Calculated properties

When Ir substituting for vanadium in CV2 (#164) (site fraction 1/18) is calculated with PBEsol, the electronic density of states near the Fermi level (within about 0.4 eV) is 0.582 states/eV per atom.
When IrZnIn2 (#194) is calculated with WC, the electronic density of states near the Fermi level (within about 0.4 eV) is 0.242 states/eV per atom.
We ran PBEsol on Ge substituting for Al (8-fold site) in TiCo2Al3 (#123) (site fraction 1/12) and found that its electronic density of states near the Fermi level (within about 0.4 eV) is 0.636 states/eV per atom.
We ran r2SCAN+SOC on Si substituting for C (site 3 of 3) in Ti8C4O3 (#12) (site fraction 1/8) and found that its electronic density of states near the Fermi level (within about 0.4 eV) is 0.433 states/eV per atom.
When a neutral Sr antisite on the Ba site in BaSr (#194) (36-atom supercell) is calculated with r2SCAN, the electronic density of states near the Fermi level (within about 0.4 eV) is 1.484 states/eV per atom.
When Ba substituting for Sr in SrZn4Si3 (#123) (site fraction 1/4) is calculated with r2SCAN, the electronic density of states near the Fermi level (within about 0.4 eV) is 0.207 states/eV per atom.
When D022 Pd3In is calculated with r2SCAN (remark: doubtful: the average over energy may be far from the value at the Fermi level itself, and can even change the other way), the electronic density of states near the Fermi level (within about 0.4 eV) is 0.481 states/eV per atom.
We ran revTPSS on Fe substituting for Al in Nb2AlC MAX phase (#194) (25% Fe doping) and found that its electronic density of states near the Fermi level (within about 0.4 eV) is 0.446 states/eV per atom, its spin polarization near EF is -7.40 %, its total spin moment ms of the cell is 1.562 μ_B and its largest on-site spin moment is 2.070 μ_B.
When P substituting for S in Y8CTe3S3 (#166) (site fraction 1/6) is calculated with r2SCAN, the electronic density of states near the Fermi level (within about 0.4 eV) is 0.447 states/eV per atom.
We ran r2SCAN+SOC on Sc5Si3 (#193) and found that its electronic density of states near the Fermi level (within about 0.4 eV) is 0.603 states/eV per atom.
When Rb2NbBr4I2 (#139) is calculated with HSE06 (remark: doubtful: a missing or small moment may come from starting with too little spin, or none), the electronic density of states near the Fermi level (within about 0.4 eV) is 0.595 states/eV per atom.
We ran HSE06+D3(BJ) on ZrSe3 (#11) and found that its electronic density of states near the Fermi level (within about 0.4 eV) is 0.012 states/eV per atom.
When MgV2O4 (#141) is calculated with OFR2 (remark: not the ground state), the electronic density of states near the Fermi level (within about 0.4 eV) is 0.540 states/eV per atom, the spin polarization near EF is 92.53 % and the largest on-site spin moment is 1.811 μ_B. Experiment gives it an ordered moment of 0.7 μB (for V, neutron diffraction).
When FrGaP (Immm) is calculated with PBEsol, the electronic density of states near the Fermi level (within about 0.4 eV) is 0.227 states/eV per atom.
We ran v2-sregTM on a neutral Al antisite on the Ni site in MgPtNiAl (#216) (32-atom supercell) and found that its electronic density of states near the Fermi level (within about 0.4 eV) is 0.442 states/eV per atom.
We ran r2SCAN+rVV10 on Ba3Ti2O6 (#139) and found that its electronic density of states near the Fermi level (within about 0.4 eV) is 0.379 states/eV per atom.
When Ta2NbMoSe8 (#44) is calculated with r2SCAN, the electronic density of states near the Fermi level (within about 0.4 eV) is 0.570 states/eV per atom.
We ran PBEsol on Ge substituting for C in Ti3C2Si (P63/mmc) (1 in 16) and found that its electronic density of states near the Fermi level (within about 0.4 eV) is 0.316 states/eV per atom.
We ran HSE06 on a neutral vacancy on the Ir sublattice in IrAl5 (#140) (48-atom supercell) and found that its electronic density of states near the Fermi level (within about 0.4 eV) is 0.253 states/eV per atom.
We ran r2SCAN+D3(BJ) on TiPt3S3TeSe4 (#8) and found that its electronic density of states near the Fermi level (within about 0.4 eV) is 0.158 states/eV per atom and its E_mix (ref. TiPt3S3Se5 and TiPt3S3Te5, both Cm) is 0.489 meV atom⁻¹.
We ran r2SCAN+D3(BJ)-ATM on Sr4HfTi3O11 (#6) and found that its electronic density of states near the Fermi level (within about 0.4 eV) is 0.214 states/eV per atom, its spin polarization near EF is 46.95 % and its largest on-site spin moment is 0.471 μ_B.
We ran r2SCAN+D3(BJ) on As substituting for Se (site 4 of 4) in NbMoS2Se2 (#6) (site fraction 1/8) and found that its electronic density of states near the Fermi level (within about 0.4 eV) is 0.376 states/eV per atom.
When a neutral Zn antisite on the Y site in YNi2Zn3 (#191) (36-atom supercell) is calculated with r2SCAN, the electronic density of states near the Fermi level (within about 0.4 eV) is 0.580 states/eV per atom.
We ran rVV10 on Mn substituting for Ta in TaS2 (#166) (site fraction 1/8) and found that its electronic density of states near the Fermi level (within about 0.4 eV) is 0.489 states/eV per atom, its spin polarization near EF is -10.63 % and its largest on-site spin moment is 2.011 μ_B.